Within AM05, orthorhombic Mn3B4 in Immm, orthorhombic is found to have a spin magnetic moment of Mn of 1.47 μ_B. Measurements on it find an ordered moment of 2.92 μB (orthorhombic, for Mn, 4.2 K, Mn I site).
half-Heusler zirconium nickel stannide in F-43m, cubic was studied in PBE0, where its lattice constant a equals 6.094 Å. In experiments on it, a = 6.109 Å (neutron powder diffraction).
Sr2(VO)3(SeO3)5 in Pnma was studied in r²SCANh, where its computed band gap equals 3.3 eV.
KSb5S8 in Pc was studied in PBEsol, where its volume equals 25 Å3/atom.
hexagonal Mn2Ti in P6_3/mmc, hexagonal was studied in AM05, where its lattice constant a equals 4.669 Å and its c-axis length equals 7.723 Å. When it is measured, a = 4.832, c = 7.93 Å (C14).
Within revTPSS, gray arsenic is found to have an elastic stiffness c33 of 38.1 GPa, an elastic stiffness c44 of 48.6 GPa and an elastic stiffness c66 of 44.8 GPa. In experiments on As (R-3m), the C33 is 59.1 GPa (α-As), the C44 is 22.5 GPa (trigonal, single crystal, 298 K) and the C66 is 50 GPa (single crystal, ultrasonic pulse echo).
Within HSE06+D3, orthorhombic strontium pyroniobate (Sr2Nb2O7) in Cmc2_1, orthorhombic is found to have a computed band gap of 4.3 eV. Measurements on it find a band gap of 4.0 eV (layered perovskite).
lacunar spinel V4GaSe8 in F-43m, cubic was studied in optB88-vdW, where its heat of formation equals -0.8 eV per atom.
Within HSEsol, B2 ScRh in Pm-3m is found to have a volume of 16 Å3/atom. In the lab, it shows a volume of 16.45 Å³/atom (diffraction).
D022 TaAl3 in I4/mmm was studied in vdW-DF3-opt2, where its lattice constant a equals 3.841 Å and its c-axis length equals 8.533 Å. Measurements on it find a = 3.841, c = 8.54 Å (293 K, diffraction).
Within HSE06, cubic aluminium arsenide (r2SCAN-optimized structure) (remark: on the structure from r²SCAN) is found to have an electronic dielectric constant of 8.16. In the lab, it shows an electronic permittivity of 8.16 (zincblende).
tetragonal AuCsBr3 perovskite was studied in SCAN, where its heat of formation equals -1.0 eV per atom.
tetragonal Fe14Y2B in P4_2/mnm, tetragonal was studied in r2SCAN, where its spin magnetic moment of Y equals 0.39 μ_B, its spin magnetic moment of Fe equals 2.96 μ_B and its spin magnetic moment of B equals 0.24 μ_B. Experimentally, it has an ordered moment of 2.15 μB (for Fe, 4e site, neutron diffraction).
Within PET-OMat (a learned potential that was trained on PBE), at its own relaxed structure and not DFT's, L21 GaMnRu2 is found to have a heat of formation of -0.2 eV per atom.
Within PBEsol, NaCl-type lithium bromide is found to have a TO phonon frequency at Γ of 179 cm^-1. In experiments on it, the zone-centre TO phonon is 170.9 cm⁻¹ (300 K).
Within revPBE+D3, tetragonal stannic fluoride (SnF4) in I4/mmm, tetragonal is found to have a heat of formation of -2.3 eV per atom. When SnF4 (I4/mmm) is measured, the formation enthalpy is -1188 kJ/mol, or -2.463 eV/atom (298.15 K).
pyrochlore LHO in Fd-3m, cubic was studied in rev-vdW-DF2, where its volume equals 14 Å3/atom.
monoclinic manganese(II) metasilicate (MnSiO3) in P2_1/c, monoclinic was studied in r²SCAN+rVV10 (remark: in its own antiferromagnetic order), where its magnetization M equals 0.0 μB/atom.
tetragonal Hf3Si2 in P4/mbm, tetragonal was studied in B3LYP, where its heat of formation equals -0.7 eV per atom.
Within vdW-DF2, orthorhombic calcium silicon nitride (CaSiN2) in Pbca, orthorhombic is found to have a volume of 13 Å3/atom. Experiment gives it a volume of 12.11 Å³/atom (150 K, diffraction).
YAG (yttrium aluminium garnet) (r2SCAN-optimized structure) was studied in HISS, where its computed minimum direct energy gap equals 7.13 eV. In experiments on it, the band gap is 6.5 eV (garnet, 298 K).
Within revPBE, rutile-type ruthenia is found to have a lattice constant a of 4.552 Å and a c-axis length of 3.127 Å. Experiment gives it a = 4.49, c = 3.106 Å.
Within PBEsol+U, NaV2O5 in Pmmn (on the r2SCAN+D4 structure) (remark: on the structure from r²SCAN+D4) is found to have an electronic dielectric constant of 8.47. Experimentally, it has an electronic permittivity of 4.9 (single crystal, along a, 300 K, oscillator fit to infrared reflectivity).
Within r²SCANh, rutile osmium(IV) oxide (remark: in its own antiferromagnetic order) is found to have a magnetization M of 0.0 μB/atom.
Within HSE06, monoclinic TlAsSe2 in P2_1/c, monoclinic (remark: it relaxed far from the starting structure) is found to have a computed band gap of 1.8 eV.
zinc-blende beryllium telluride (r2SCAN-optimized structure) was studied in DD-RSH-CAM with spin-orbit coupling, where its computed band gap equals 2.6 eV. Experiment gives it a band gap of 2.8 eV.
3R-copper aluminum dioxide was studied in revPBE+D3, where its volume equals 10 Å3/atom. As measured, it has a volume of 10.04 Å³/atom (diffraction).
Within revPBE+D3, monoclinic InCsTe2 in C2/c, monoclinic (remark: it relaxed far from the starting structure) is found to have a heat of formation of -0.7 eV per atom.
Within rVV10, zero-dimensional perovskite tetracesium lead hexabromide in R-3c, rhombohedral is found to have a heat of formation of -1.6 eV per atom.
rock-salt yttrium monosulphide in Fm-3m, cubic was studied in optB86b-vdW, where its volume equals 21 Å3/atom. When it is measured, the volume is 20.65 Å³/atom (diffraction).
B33 HfPt in Cmcm was studied in HSE06+D3, where its volume equals 18 Å3/atom. In the lab, HfPt (Pm-3m) shows a volume of 16.85 Å³/atom (diffraction).
CsCl-type MgLa was studied in vdW-DF3-opt2, where its volume equals 30 Å3/atom. As measured, it has a volume of 31.05 Å³/atom (diffraction).